* A15 Mo3Ga (space group Pm-3n): r2SCAN+D4 heat of formation -0.2 eV per atom; vs observed: formation enthalpy = -66.4 kJ/mol (powder, high-temperature direct synthesis calorimetry)
* scheelite-type calcium wolframate: revPBE heat of formation -2.5 eV per atom; vs observed: formation enthalpy = -1684 kJ/mol (scheelite, 298 K)
* gamma-Ni₃₁Si₁₂: B3LYP heat of formation -0.4 eV per atom; vs observed: formation enthalpy = -1850 kJ/mol
* chalcopyrite CuInS2 (space group I-42d): HSE06 heat of formation -0.6 eV per atom; vs observed: formation enthalpy = -0.574 eV per atom (give or take 0.034, from 902 to 1,110 K, by Knudsen-cell mass spectrometry)
* KSb₅S₈ (space group Pc): vdW-DF2 heat of formation -0.5 eV per atom
* Th2S3 (space group Pnma): r²SCAN heat of formation -2.2 eV per atom; vs observed: formation enthalpy = -262 kcal/mol (298 K)
* PGO (space group P3): LDA heat of formation -1.6 eV per atom
* layered LiVO₂: r²SCAN heat of formation -2.6 eV per atom
* AgBiP₂Se₆ (space group R3̄): PBE heat of formation -0.2 eV per atom
* calcium silicon nitride (space group Pbca): r²SCAN heat of formation -1.4 eV per atom
* Heusler Ni₂ZrAl: BEEF-vdW, with its ensemble's spread heat of formation -0.6 eV per atom
* wurtzite magnesium telluride: MS2 heat of formation -0.9 eV per atom; vs observed: formation enthalpy = -208 kJ/mol (wurtzite (B4), 298 K)
* Ni₄B₃ (space group Pnma): optB88-vdW heat of formation -0.2 eV per atom; vs observed: formation enthalpy = -179.1 kJ/mol (orthorhombic, 298 K)
* C15 LaRu₂ (space group Fd3̄m): HSE06+D3 heat of formation -0.1 eV per atom
* tetragonal barium tungsten oxide: vdW-DF3-opt2 heat of formation -2.8 eV per atom; vs observed: formation enthalpy = -407 kcal/mol, or -2.94 eV/atom (298 K)
* Cs₂ZnGe₃S₈ (space group P2₁/c): PBE heat of formation -0.7 eV per atom